Calculated properties

Formula & Space group & System & Theory & Remark & Result & experimental value \\
\hline
BiAsTe3 & Cm & - & r2SCAN+D3(BJ) & - & crystal density 6.793 g/cm3; mean NN distance 2.838 Å; lattice constant a 14.98 Å; unit-cell edge length b 4.192 Å; c-axis lattice parameter 10.42 Å; lattice parameter β (conventional cell) 95.04 degrees & - \\
NbTaHfC₂ & Imm2 & - & GGA-PBEsol & without LO-TO splitting & top zone-centre optical mode 654 cm⁻¹ & - \\
PdHf₂Si₂ & Immm & - & GGA-PBEsol & without LO-TO splitting & top zone-centre optical mode 465 cm⁻¹ & - \\
GaAlSc₆Si₄ & C2/m & ε_biax = +1.6% in the (001) plane & GGA-PBEsol & - & lowest optical phonon frequency at Γ (imaginary shown as negative) 92.18 cm⁻¹ & - \\
AuZr₆P₂ & P-62m & - & GGA-PBEsol & - & elastic tensor component C33 198.9 GPa; elastic tensor component C44 79.02 GPa; isotropic Poisson ratio (VRH) 0.297; longitudinal sound velocity v_l (polycrystalline) 5.417 km/s; S-wave velocity of the polycrystalline material 2.911 km/s; Debye temperature (elastic) 362.3 K & - \\
PdV₂Si₂ & Immm & fixed Ti₂PdSi₂ cell & r²SCAN & - & lowest optical phonon frequency at Γ (imaginary shown as negative) 86.66 cm⁻¹ & - \\
HfTiRu2 & Fm-3m & +2.4% biaxial strain in the (001) plane, other dimensions held & r²SCAN & - & mean NN distance 2.774 Å; distance from hafnium to the closest atom in its first coordination shell 2.774 Å; maximum distance from Hf to its first-shell neighbors 2.774 Å & - \\
Cu₂MgSr & R-3m & - & GGA-PBEsol & - & K_0 43 GPa & - \\
Ag₂BaTe₂ & P-3m1 & - & GGA-PBEsol & doubtful: the cell is unstable against strain in DFT & elastic tensor component C11 72.82 GPa; elastic tensor component C12 35.74 GPa; elastic tensor component C13 31.19 GPa; elastic tensor component C33 68.12 GPa; elastic tensor component C44 -25.67 GPa & - \\
SnHf₂Se₅Te & Cm & - & rVV10 & - & mean density of states in a window of roughly ±0.4 eV centred on E_F 0.292 states/eV per atom; G_VRH 12.77 GPa; Young's modulus E in the Hill approximation 33.58 GPa; isotropic Poisson ratio (VRH) 0.315 & - \\
zirconium trisulfide & P2₁/m & +2% uniaxial deformation along [100] & HSE06+D3 & without LO-TO splitting & top zone-centre optical mode 560 cm⁻¹ & unstrained ZrS3 (ZrSe3 type, P21/m): highest zone-centre phonon = 530 cm⁻¹ (Ag mode, S-S pair stretch, Raman) \\
MgTa2O6 & C2/m & - & MACE-MPA-0 (machine-learned potential) & doubtful: the cells may differ in a second way, such as a distortion that only some of them made, so their differences needn't come from the stated change & average volume per atom 12.8 A^3/atom & MgTa2O6 (P42/mnm): volume = 11.38 Å³/atom (diffraction) \\
MgSiPBi & I2₁2₁2₁ & - & r2SCAN+D4+SOC & doubtful: the gap is so narrow that the bands may be inverted & electron band mass 0.15 m0 & - \\
TlMgRbF₄ & I4mm & ε_biax = -1.2% in the (001) plane & GGA-PBEsol & - & static dielectric constant 14.3 & - \\
HgZn₃S₃Se & Amm2 & - & MACE-MPA-0 (machine-learned potential) & - & average volume per atom 22.7 A^3/atom & - \\
CdZnPd₁₀ & C2/m & - & r2SCAN+SOC & - & mean density of states in a window of roughly ±0.4 eV centred on E_F 1.092 states/eV per atom & - \\